Calculated properties

Task: estimate the r²SCAN+SOC result for AlTaCd2B8 in #191.
Answer: D(E) averaged from about 0.4 eV below to about 0.4 eV above EF 0.178 states/eV per atom

Task: estimate the HSE06 result for CaLa2Ga in P4mm.
Answer: D(E) averaged from about 0.2 eV below to about 0.2 eV above EF 0.646 states/eV per atom and mean magnitude of the group velocity on the Fermi surface 2.789 10⁵ m/s

Task: estimate the RS-DDH result for CaCu2SiS4 in #121.
Answer: theoretical lowest direct band-gap energy E_dir 3.286 eV

Q: What does r2SCAN give for MgAl2SeSTe2 in P1?
A: The mass per unit volume is 3.726 g cm⁻³, the mean nearest-neighbour distance is 2.423 Å, the unit cell dimension a is 5.893 Å, the lattice parameter b is 6.116 Å, the cell length c is 6.881 Å and the average Al-site bond length (4 nearest neighbors) is 2.480 Å.

Q: What does PBEsol give for Ir2Nb3Zr3 in #155 (remark: without LO-TO splitting)?
A: The highest phonon wavenumber at q = 0 (without LO–TO splitting) is 280 cm⁻¹.

Q: What does PBEsol give for Mo4Hf in #166?
A: The lowest zone-center optical phonon frequency (negative if imaginary) is 165.9 cm⁻¹.

Task: estimate the mBEEF result for K2TeO4 in I4/mmm.
Answer: volume per atom 15.1 Å³/atom
When K2TeO4 (Pnma) is measured, the volume is 18.52 Å³/atom (diffraction).

Task: estimate the r²SCAN-L result for ZnRu2Ce2 in #71.
Answer: volume per atom 20.0 Å³/atom

Task: estimate the HSE06 result for Mo3ZrTi4C4 in #160.
Answer: theoretical bandgap 0.00 eV

Q: What does PET-OMat-S+D3(BJ) (machine-learned potential) give for MnCu2SiSe4 in #121 (lattice parameters set to Cu2CdSiSe4 values)?
A: The lowest zone-center optical phonon frequency (negative if imaginary) is 58.10 cm⁻¹.

Q: What does vdW-DF-cx give for AlRhW2 in #139 (lattice parameters set to W2RhCo values)?
A: The theoretical bandgap is 0.00 eV.

Task: estimate the SCAN result for ScMgNO in #123 (uniaxial strain ∥ [001]: +1.2%).
Answer: E_strained − E_unstrained 1.369 meV per atom and axial stress under uniaxial loading (tensile positive) 3.796 GPa

Q: What does LDA give for TiPdIn in Cmcm (on the lattice of HfPdIn)?
A: The D(E) averaged from about 0.2 eV below to about 0.2 eV above EF is 1.025 states/eV per atom and the max. atomic spin moment ms is 0.000 Bohr magnetons.

Task: estimate the r²SCAN+rVV10 result for ZrNaAsO5 in #15 (remark: doubtful).
Answer: hole effective mass (harmonic mean over directions) 0.863 m0

Task: estimate the PBEsol result for BaSrCoNiO6 in F-43m.
Answer: elastic stiffness coefficient c44 102.0 GPa, max. atomic spin moment ms 1.826 Bohr magnetons, Voigt-Reuss-Hill Poisson ratio ν_VRH 0.321, speed of sound (longitudinal, polycrystalline) 6.203 km/s, isotropic aggregate VS 3.185 km/s and Debye temperature from elastic constants 474.7 K

Task: estimate the r²SCAN+rVV10 result for ordered ZrSe1.75S0.25 in #8.
Answer: unit cell dimension a 25.79 Å, lattice parameter b 3.777 Å, cell length c 6.538 Å, mass per unit volume 5.118 g cm⁻³, mean nearest-neighbour distance 2.658 Å and cell angle beta (conventional cell) 104.6 deg

Task: estimate the HSE06 result for Cu2ZrGe in #225 (remark: without LO-TO splitting).
Answer: highest phonon wavenumber at q = 0 (without LO–TO splitting) 198 cm⁻¹

Q: What does PBEsol give for PtLa2Se in #123?
A: The volume per atom is 27.1 Å³/atom.

Q: What does MACE-MPA-0 (machine-learned potential) give for In4SbPBi2 in I-4 (+3% biaxial strain in the (001) plane, other dimensions held) (remark: without LO-TO splitting)?
A: The highest phonon wavenumber at q = 0 (without LO–TO splitting) is 245 cm⁻¹.

Task: estimate the r²SCAN-L result for WZnO4 in #88.
Answer: theoretical bandgap 2.04 eV

Task: estimate the PBEsol result for HfSe2 in P21/c (remark: without LO-TO splitting).
Answer: highest phonon wavenumber at q = 0 (without LO–TO splitting) 242 cm⁻¹

Task: estimate the r2SCAN result for ZrCd2O4 in #55.
Answer: formation energy -2.27 eV per atom

Q: What does SG4 give for SnIn2 in #12?
A: The volume per atom is 25.7 Å³/atom.

Q: What does PBEsol give for NbV2Ga3 in C2/m?
A: The volume per atom is 14.4 Å³/atom.